crystal & symmetry & case & measured & method & remark & heat of formation [eV per atom] \\
\hline
CdHgTe2 & R3m & - & - & r²SCAN & - & -0.38 \\
dicobalt silicide & Fm-3m & FM ordering & Co2Si (Pnma): formation enthalpy -0.4249 eV/atom (powder, 298 K, Knudsen effusion mass spectrometry) & LDA & doubtful: it includes the strain energy of another functional's geometry & -0.25 \\